With vdW-DF3-opt1, we obtain for ZnRu₂W in #225 (pressurized to 5 GPa) a volume of 13.7 Å³ per atom. Calculations on MgCN₂ in #166 with r²SCAN yield a volume of 10.8 Å³ per atom. With OFR2, we obtain for AuAgTe₂ in #156 a volume of 29.4 Å³ per atom. Calculations on ordered SiMo₀.₅W₀.₅O₅ in #2 with r²SCAN yield a volume of 12.5 Å³ per atom. Calculations on CuAlS2 in P-4m2 with r²SCAN yield a volume of 18.3 Å³ per atom. Experiment gives CuAlS2 (I-42d) a volume of 18.57 Å³/atom (diffraction). With LAK, we obtain for K2Mg2Si2O7 in P-31m a volume of 11.4 Å³ per atom. Calculations on La2CoGaSb in P4/mmm with r²SCAN+rVV10 yield a volume of 25.2 Å³ per atom. With GGA-PBEsol, we obtain for AlIn₆As₆Sb in #160 (pressurized to 2 GPa) a volume of 27.3 Å³ per atom. Calculations on ordered Ga₀.₈Al₀.₂Sb₀.₈As₀.₂ in #119 with DFT-LDA yield a volume of 26.8 Å³ per atom. With DFT-LDA, we obtain for GaZn₂AgBa in #44 (pressurized to 4 GPa) a volume of 19.8 Å³ per atom. With r²SCAN, we obtain for ZrSiC₂ in #186 ((0001) in-plane biaxial strain of -2.25%) a volume of 12.9 Å³ per atom. With HISS, we obtain for TaWAu8 in Cmmm a volume of 17.1 Å³ per atom. Calculations on Cs2SrPb2Se4 in C2/m with DFT-LDA yield a volume of 33.7 Å³ per atom. Calculations on Ag2HgSnS2Se2 in C2 with HSE yield a volume of 26.5 Å³ per atom. Calculations on WLaMgCaO₆ in #8 with HSE yield a volume of 13.4 Å³ per atom. With vdW-DF3-opt2, we obtain for BiCsSTe in #160 a volume of 35.0 Å³ per atom. Calculations on GaY₄PS₂ in #10 with PET-OMat-S (machine-learned potential) yield a volume of 22.7 Å³ per atom. Calculations on ordered Hf₀.₂₅Ti₀.₇₅NBr in #6 with rVV10 yield a volume of 17.2 Å³ per atom. Calculations on TaNb₂ in #12 (uniaxial strain ∥ [100]: +0.5%) with GGA-PBEsol (remark: doubtful: it relaxed to a cell whose proportions differ from the given one's by over 8%) yield a volume of 17.6 Å³ per atom. With GGA-PBEsol, we obtain for Rb₂CsAt₃ in #164 ((0001) in-plane biaxial strain of -0.5%) a volume of 54.2 Å³ per atom. With optPBE-vdW, we obtain for SnIrSe₄ in #2 a volume of 24.6 Å³ per atom. Calculations on Co₂TaMg in #123 ((001) in-plane biaxial strain of +1.6%) with HSE (remark: doubtful) yield a volume of 15.4 Å³ per atom. Calculations on wurtzite ZnTe in #186 ((10-10) in-plane biaxial strain of -0.75%) with PET-MAD-S 1.6 (machine-learned potential) yield a volume of 28.3 Å³ per atom. Experimentally, unstrained ZnTe (P63mc) has a volume of 27.59 Å³/atom (diffraction). Calculations on GaGeP in P3m1 with optPBE-vdW yield a volume of 22.1 Å³ per atom. With PET-OMat-S (machine-learned potential), we obtain for Ga₂S₂Se in #9 ((001) in-plane biaxial strain of -3%) a volume of 23.2 Å³ per atom. Calculations on Sn₈Eu₃Ca in #164 with HISS (remark: doubtful: it relaxed to a cell whose proportions differ from the given one's by over 8%) yield a volume of 31.7 Å³ per atom. Calculations on AgCu₄Sr in #216 with GGA-PBEsol yield a volume of 15.5 Å³ per atom. Calculations on SrSiO₃ in #221 (uniaxial strain ∥ [110]: -1.5%) with TM yield a volume of 9.8 Å³ per atom. As measured, unstrained SrSiO3 (C2/c) has a volume of 14.87 Å³/atom (293 K, diffraction). Calculations on VCu₂RbS₄ in #40 with r²SCAN yield a volume of 22.9 Å³ per atom. When it is measured, the volume is 22.71 Å³/atom (293 K, diffraction). Calculations on Cu₂MgTe₂ in #166 with PET-OMAD-S (machine-learned potential) yield a volume of 21.5 Å³ per atom. With SevenNet-l3i5 (machine-learned potential), we obtain for ordered Ba₀.₂₅Sr₀.₇₅S in #123 a volume of 29.5 Å³ per atom. With OFR2, we obtain for AuSbO₂ in #11 a volume of 15.8 Å³ per atom.